Q: What does DFT-PBEsol give for BaCaBi (I4/mmm)?
A: The heat of formation is -0.7 eV per atom.

Q: What does DFT-PBE give for Zn2SSe (P3m1)?
A: The cell volume per atom is 22 Å^3/atom.

Q: What does DFT (LDA) give for NiAg4 (C2/m)?
A: The heat of formation is 0.2 eV per atom.

Q: What does DFT-r2SCAN give for InBP2 (P-4m2)?
A: The G_Hill is 61.23 GPa, the Young's modulus E in the Hill approximation is 152.7 GPa, the second-order elastic constant C11 is 185.2 GPa, the second-order elastic constant C12 is 33.47 GPa and the second-order elastic constant C13 is 66.76 GPa.

Q: What does DFT-PBEsol give for Ga2AlP3 (I-4m2)?
A: The second-order elastic constant C33 is 132.2 GPa and the second-order elastic constant C44 is 64.47 GPa.

Q: What does HSE06@PBE give for a two-dimensional (2D) nanosheet of Sn5S9Se (biaxial strain ε∥ = +1%) (remark: doubtful)?
A: The CBM depth below vacuum is 5.0 eV.

Task: estimate the rev-vdW-DF2 result for 2H-MoSe2 (P63/mmc) (at 1 GPa).
Answer: second-order elastic constant C33 66.95 GPa and second-order elastic constant C44 21.45 GPa
In the lab, MoSe2 (P63/mmc) at ambient pressure shows a C33 of 54.9 GPa (femtosecond pump-probe) and a C44 of 17.75 GPa (Raman spectroscopy).

Task: estimate the PET-OMAD-S (machine-learned potential) result for Sn (Ia-3).
Answer: energy relative to the P63/mmc phase 33.29 meV atom⁻¹

Task: estimate the DFT-r2SCAN result for Sc3InN4 (Pm-3m) (5 GPa).
Answer: computed E_gap 0.8 eV

Task: estimate the SevenNet-l3i5 (machine-learned potential) result for RuPd2Ni3Si3 (Amm2) (under biaxial strain of +3% in the (001) plane, other dimensions fixed).
Answer: strain energy Es 28.85 meV atom⁻¹ and mean biaxial stress (tension positive) 11.42 GPa

Q: What does SevenNet-0 (machine-learned potential) give for zinc-blende ZnSe ((111) in-plane biaxial strain of +2%)?
A: The strain energy Es is 6.344 meV atom⁻¹ and the mean biaxial stress (tension positive) is 2.096 GPa.

Q: What does SevenNet-l3i5 (machine-learned potential) give for MnFeCoNi (Pmmm) (remark: doubtful: it relaxed to a cell whose proportions differ from the given one's by over 8%)?
A: The G_Hill is 65.21 GPa, the Young's modulus E in the Hill approximation is 175.2 GPa, the Poisson's ratio from the Hill-averaged bulk and shear moduli is 0.343, the longitudinal wave speed cL in a polycrystal is 5.701 km/s, the polycrystalline transverse sound velocity is 2.787 km/s and the elastic Debye temperature θD is 415.4 K.
As measured, MnFeCoNi (Fm-3m) has a shear modulus of 77 GPa (polycrystal) and a Poisson's ratio of 0.22 (polycrystal).

Q: What does DFT-HSE06 give for Li2PBiO6 (R3)?
A: The computed E_gap is 2.9 eV.

Task: estimate the DFT-r2SCAN result for Nb4MoCN4 (R3m) (7.5 GPa).
Answer: D(E) averaged from about 0.2 eV below to about 0.2 eV above EF 0.404 states/eV per atom

Q: What does DFT (LDA) give for hexagonal BN (ε_[0001] = -1.5%, uniaxial)?
A: The computed smallest direct gap is 3.336 eV.
In the lab, BN (hexagonal (layered), P63/mmc) shows a smallest direct gap of 6.42 eV (film, 300 K, photocurrent excitation spectroscopy).

Task: estimate the PET-OMat-S (machine-learned potential) result for Ga2PAs (Pmn2_1) ((001) in-plane biaxial strain of +1%).
Answer: strain energy Es 1.522 meV atom⁻¹ and mean biaxial stress (tension positive) 1.082 GPa

Task: estimate the DFT-PBE result for CsCd4As3 (P4/mmm).
Answer: minimum optical phonon frequency ω_min at the Γ point (imaginary modes negative) 35.14 cm-1

Q: What does TPSS give for HgMnSSe (Cm)?
A: The net spin moment is 0.0 μB/atom.

Q: What does DFT-PBEsol give for Ga3PAs2 (I-4m2) (on the lattice of Al3PAs2)?
A: The computed smallest direct gap is 0.744 eV.

Q: What does Buckingham (force field) give for rutile TiO2 (P42/mnm) (+1% uniaxial strain along [001])?
A: The minimum optical phonon frequency ω_min at the Γ point (imaginary modes negative) is 144.0 cm-1.

Q: What does DFT-PBE give for BaPbZr2O6 (P4/mmm)?
A: The computed E_gap is 3.4 eV.

Task: estimate the DFT-PBEsol result for Ge4SSe2Te (Pmmm) (remark: without LO-TO splitting).
Answer: top zone-centre optical mode 182 cm-1

Q: What does HSE03 give for cubic perovskite SrRuO3 (remark: not the ground state)?
A: The net spin moment is 0.4 μB/atom.
Experimentally, SrRuO3 (GdFeO3-type orthorhombic perovskite, Pnma) has a saturation moment per atom of 0.32 μB (approximate).

Q: What does DFT-PBEsol give for In2TaVO8 (Amm2)?
A: The a-axis lattice constant is 6.660 Å, the b lattice parameter is 5.902 Å, the c lattice constant is 8.662 Å, the density ρ is 5.750 g/cm^3, the average nearest-neighbour interatomic distance is 1.832 Å and the smallest first-neighbour distance of tantalum is 1.810 Å.

Q: What does MACE-MPA-0 (machine-learned potential) give for Sr2MgBiO6 (Fm-3m)?
A: The bulk modulus is 99 GPa.

Q: What does TPSS give for AlB2-type CaGa2?
A: The heat of formation is -0.5 eV per atom.
Experimentally, CaGa2 (P63/mmc) has a formation enthalpy of -116 kJ/mol, or -0.402 eV per atom (give or take 0.05, at 298 K, by liquid-gallium solution calorimetry).

Q: What does PBE+D3(BJ) give for Mo2S3Se (P3m1)?
A: The cell volume per atom is 18 Å^3/atom.

Q: What does PW91 give for GeSi2O6 (C2) (uniaxial [001] strain of -2.4%, laterally clamped)?
A: The reciprocal of the direction-averaged inverse hole effective mass is 3.158 m_0, the strain energy Es is 2.839 meV atom⁻¹ and the axial stress under uniaxial loading (tensile positive) is -2.969 GPa.

Task: estimate the MACE-MPA-0 (machine-learned potential) result for NdVO3 (Pm-3m) (3 GPa).
Answer: cell volume per atom 12 Å^3/atom
In experiments on NdVO3 (Pm-3m) at ambient pressure, the volume is 11.77 Å³/atom (diffraction).

Task: estimate the DFT-PBEsol result for FeCoSi4 (R-3m) (+2.4% uniaxial strain along [1-100]).
Answer: D(E) averaged from about 0.2 eV below to about 0.2 eV above EF 0.594 states/eV per atom, strain energy Es 2.817 meV atom⁻¹ and axial stress under uniaxial loading (tensile positive) 3.349 GPa

Q: What does MS2 give for a sheet of WMoS2Se2 (remark: doubtful: it includes the strain energy of another functional's geometry)?
A: The heat of formation is -0.7 eV per atom.

Task: estimate the MACE-MPA-0 (machine-learned potential) result for AgGaSn (I4mm) (remark: without LO-TO splitting).
Answer: top zone-centre optical mode 103 cm-1